Calculated properties

Within HSE06, Sn3Si6C (Imm2) (+1% biaxial strain in the (001) plane) is found to have a mean atomic volume of 21.9 Å3/atom.
Within vdW-DF-cx, SrZn3 (R-3m) is found to have an electronic density of states near the Fermi level (within about 0.2 eV) of 0.489 states/eV per atom and an average electron speed at the Fermi level of 6.491 10⁵ m/s.
Within HSE03, Co2Ni2AsP (Imma) (remark: doubtful: the average over energy may be far from the value at the Fermi level itself, and can even change the other way) is found to have an electronic density of states near the Fermi level (within about 0.4 eV) of 0.228 states/eV per atom.
Within HSE06+D3(BJ), 1T-PdS2 (P-3m1) (remark: without LO-TO splitting) is found to have a highest optical phonon frequency at Γ of 357 1/cm. Experiment gives PdS2 (Pbca) a highest zone-centre phonon of 482 cm⁻¹ (film, 10 nm, polarized Raman).
Within HSE06, rock-salt YN (Fm-3m) (+1% biaxial strain in the (001) plane) is found to have a calculated density of 5.791 g/cm³, an avg. NN distance rNN of 2.428 Å, a distance from yttrium to the closest atom in its first coordination shell of 2.428 Å, a first-shell Y bond distance (max.) of 2.465 Å and a strain perpendicular to the (001) plane of -0.527 %. In experiments on unstrained YN (cubic, Fm-3m), the density is 5.9 g/cm³ (theoretical (fully dense) density).
Hg3As2I2 (P-1) (on the lattice of Hg3Sb2I2) was studied in r2SCAN+D3(BJ), where its avg. NN distance rNN equals 2.721 Å and its mean bond length between the As site and its 5 nearest neighbours equals 2.910 Å.
Within GW (G0W0@r2SCAN), Mg3Cd3Se2Te4 (P3m1) (+1% biaxial strain in the (0001) plane) is found to have a calculated E_gap of 2.08 eV.
KRhS2 (P-3m1) was studied in RPA@r2SCAN, where its heat of formation equals -0.96 eV/atom.